formula & symmetry & case & functional & remark & result & measured \\
\hline
ZnSiO₃ & R32 & substitutional Ga on the Si site (GaSi), site fraction 1/8 & DFT-PBEsol & - & cell length a 4.928 Å; unit-cell parameter c 12.86 Å; mean distance between the dopant and its 6 nearest neighbours 1.989 Å; relative variation of the volume per atom 1.564 % & - \\
Si-I (110) & - & hydrogen-terminated film, 3.8 Å thick & HSE06@PBE & - & theoretical energy band gap 2.9 eV & bulk Si (Fd-3m): band gap 1.1 eV (bulk) \\
alpha-PbO2-type SnO₂ (100) & Pbcn & film 7.2 angstroms in thickness & HSE06@PBE & - & theoretical energy band gap 2.7 eV & SnO2 (Pbcn): band gap 3.79 eV (film, (100) face, optical transmittance) \\
Sb₂STe₂ & R3m & sheet, 1L & r2SCAN+D3(BJ) & doubtful & CBM depth below vacuum 4.0 eV & - \\
CdSnTe3 & R3m & (11-20) surface, 6.5 Å film & DFT (LDA) & - & CBM depth below vacuum 5.0 eV & - \\
MoSSe & P3m1 & In substituting for Mo (site 1 of 4), 1 in 12 & DFT (LDA) & doubtful: it includes the strain energy of another functional's geometry & ΔE_sub 4.6 eV & - \\
AuBr & - & sheet & DFT-HSE06 & - & theoretical maximum bandgap in the neighbourhood of the Fermi energy 3.051 eV; theoretical E_gap (HOMO-LUMO) 3.051 eV & - \\
WSiC₂ (112̄0) & R3m & film 4.6 angstroms in thickness & DFT-PBEsol & - & mean nearest-neighbour (NN) spacing 1.867 Å; distance between the top and bottom atomic planes of the slab 3.269 Å; shortest interatomic distance 1.801 Å & - \\
PrCuO2 & R-3m & - & MACE-MPA-0 (machine-learned potential) & - & volume per atom 18 Å³/atom & volume 17.34 Å³/atom (diffraction) \\
WSSe & R3m & sheet, 4-layer-thick film & SCAN & doubtful & E_vac − E_F 5.8 eV & - \\
chalcopyrite CdSnAs₂ (110) & - & film 8.6 angstroms in thickness & DFT-PBEsol & - & CBM depth below vacuum 4.4 eV & CdSnAs2 (I-42d): electron affinity 4.9 eV \\
HfCd & - & (110) film, thickness ≈ 9 Å, indexed as {100} in the underlying cubic cell & DFT-r2SCAN & - & density of states within about 0.2 eV of the Fermi energy 0.754 states/eV per atom & - \\
Al3PAs2 & I-4m2 & neutral Al vacancy (next to 4 As), 30-atom cell & DFT-r2SCAN & - & mean outward relaxation of the nearest neighbours around the defect -0.165 Å; largest displacement of a host atom 0.185 Å & - \\
TiPtPb & F4̄3m & - & MACE-MPA-0 (machine-learned potential) & - & volume per atom 21 Å³/atom & - \\
Ag₃AsO₄ & P4̄3n & - & DFT (LDA) & - & formation energy from the elements -0.7 eV/atom & formation enthalpy -634 kJ/mol (at 298 K) \\
SrCo₂As₂ (101) & I4/mmm & film 11.3 angstroms in thickness & RPBE & - & E_vac − E_F 4.1 eV & - \\
InGa3Se4 & P3m1 & Cd substituting for In, 1 in 4 & DFT (LDA) & doubtful & total spin magnetic moment of the cell 0.001 μ_B; maximum local spin moment 0.000 μ_B & - \\
Cd₅HgS₆ (010) & Cm & film 6.3 angstroms in thickness & DFT-r2SCAN & - & mean nearest-neighbour (NN) spacing 2.492 Å; distance between the top and bottom atomic planes of the slab 4.527 Å; shortest interatomic distance 2.466 Å & - \\
NaLiAg₆I₈ & F4̄3m & - & DFT-PBEsol & - & volume per atom 35 Å³/atom & - \\
Ta3Nb & Fm-3m & - & PET-OMAD-S (machine-learned potential) & - & isotropic shear modulus μ (Hill approximation) 22.97 GPa; Young's modulus (Voigt–Reuss–Hill average) 65.93 GPa; largest normal-mode wavenumber at the simulation cell's Brillouin-zone center 183.2 1/cm; mixing energy relative to Nb and Ta in the Im3̄m structure 3.871 meV per atom & - \\
NaAsF₆ & - & (001) film, ca. 8 Å thick, in the ordered crystal's own setting, outermost F sites occupied by Cl & DFT-PBEsol & - & valence band maximum below the vacuum level 8.1 eV & - \\
Ga3Al3PSb5 & P3m1 & neutral Al vacancy (site 1 of 3), 36-atom cell & DFT-r2SCAN & doubtful: the moment doesn't fit the electron count, so bands are partly filled on this k-mesh & total spin magnetic moment of the cell 1.252 μ_B; maximum local spin moment 0.113 μ_B & - \\
ice VIII (H₂O) & I4₁/amd & substitutional N on the O site (NO), doped with 25% nitrogen & DFT-r2SCAN & doubtful & theoretical maximum bandgap in the neighbourhood of the Fermi energy 2.887 eV & undoped H2O (ice, P63/mmc): optical gap 7.4 eV (ultraviolet absorption edge) \\
NaHS (110) & P2₁/m & film 8.7 angstroms in thickness & DFT-PBEsol & - & valence band maximum below the vacuum level 5.0 eV & - \\
CdMg₃SeS₃ & Pmm2 & - & DFT-PBEsol & - & mean clamped-ion dielectric constant 4.774; directionally averaged long-wavelength refractive index 2.185 & - \\
MoNiSi & F4̄3m & - & BLYP & doubtful: it includes the strain energy of another functional's geometry & formation energy from the elements 0.1 eV/atom & - \\
InN & - & (110) film, ~11 Å thick, outermost In replaced by B & MS2 & - & theoretical minimum vertical band gap 0.612 eV & - \\
Ti₃CN₂ (100) & P2₁/m & film 10.5 angstroms in thickness & DFT-PBE & - & density of states within about 0.2 eV of the Fermi energy 0.411 states/eV per atom & - \\
CdHgZnS₃ & P3m1 & - & Stillinger-Weber (force field) & without LO-TO splitting & maximum zone-center phonon frequency (no LO-TO splitting) 444 1/cm & - \\
rutile-type CrO₂ & - & neutral interstitial H (Hᵢ), 24-atom supercell, Cr-rich conditions & DFT-r2SCAN & - & formation energy E_f -1.1 eV & - \\
W₃MoS₇Te & Cm & sheet, 1L & PBE+D3(BJ) & - & cleavage energy E_cl 0.5 J m⁻² & - \\
CsHgSbSe₂S & Cmc2₁ & - & DFT (LDA) & - & hole effective mass (harmonic mean over directions) 0.468 m_0 & - \\